First-principles data

double perovskite barium nickel tungstate; revTPSS; μ_spin(Ni) 1.61 μB [experiment: ordered moment 2.3 μB (perovskite, for Ni, neutron diffraction)]
Ni5Pr (space group P6/mmm); DFT (LDA) (remark: 4f moments left out); μ_spin(Ni) 0.09 μB
Ni3MgC (space group Pm-3m); optB86b-vdW; μ_spin(Ni) 0.00 μB
Ni13Nd3B2 (space group P6/mmm); r²SCAN+D3 (remark: 4f moments left out); μ_spin(Ni) 0.48 μB
ilmenite NiTiO3 (space group R-3); r²SCANh; μ_spin(Ni) 1.68 μB [experiment: ordered moment 2.2 μB (trigonal, for Ni, 4.2 K)]
Mo3Ni2O8 (space group P6_3mc); HSE06+D3 (remark: D3 may have made this false); μ_spin(Ni) 1.71 μB [experiment: ordered moment 1.47 μB (hexagonal, polar honeycomb M2Mo3O8 type, single crystal, for Ni, 2 K, single-crystal neutron diffraction)]
millerite (nickel(II) sulfide); MS2; μ_spin(Ni) 0.89 μB [experiment: NiS (hexagonal, P63/mmc): ordered moment 1.7 μB (for Ni, neutron diffraction)]
Heusler AlHfNi2 (space group Fm-3m); BLYP; μ_spin(Ni) 0.00 μB
perovskite potassium nickel trifluoride (space group Pm-3m); revPBE; μ_spin(Ni) 1.59 μB [experiment: ordered moment 1.9 μB (perovskite, for Ni, neutron diffraction)]
NiSO4·H2O (space group C2/c); AM05; μ_spin(Ni) 1.56 μB
orthorhombic La4310 (space group Cmce); PBE+U; μ_spin(Ni) 1.52 μB
bunsenite (nickel oxide); MS2; μ_spin(Ni) 1.57 μB [experiment: ordered moment 2 μB (rock salt, for Ni)]
rutile nickel fluoride (space group P4_2/mnm); HSE06+D3 (remark: D3 may have made this false); μ_spin(Ni) 1.76 μB [experiment: ordered moment 2 μB (rutile, for Ni)]
Ni2TiIn (space group Fm-3m); rVV10; μ_spin(Ni) 0.00 μB; μ_spin(Ti) 0.00 μB
NiCr2O4 (space group Fd-3m); r²SCANh; μ_spin(Ni) 1.66 μB; μ_spin(Cr) 2.42 μB [experiment: NiCr2O4 (Fddd): ordered moment 1.83 μB (for Ni, 2 K, neutron powder diffraction), ordered moment 1.49 μB (for Cr, 2 K, neutron powder diffraction)]
L21 GaTiNi2; AM05; μ_spin(Ni) 0.00 μB; μ_spin(Ti) 0.00 μB